DFT results

Within PBE, MgCdTe₂ (space group R3m, #160) (remark: doubtful) is found to have a static dielectric constant of 9.9.
Within MACE-MPA-0 (machine-learned potential), Au₂Cu₂InAg (space group I4mm, #107) (remark: without LO-TO splitting) is found to have a highest zone-center phonon frequency of 172 cm⁻¹.
YScInN₃ (space group P3̄m1, #164) (P3̄m1 atomic arrangement with 33% mixed pairs) was studied in PET-OMat-S (machine-learned potential), where its bulk modulus equals 163 GPa.
Within r²SCAN+rVV10, GeBi₂Te₄ (space group R3m, #160) is found to have a volume of 32.6 Å³ per atom. Measurements on GeBi2Te4 (R-3m) find a volume of 29.61 Å³/atom (diffraction).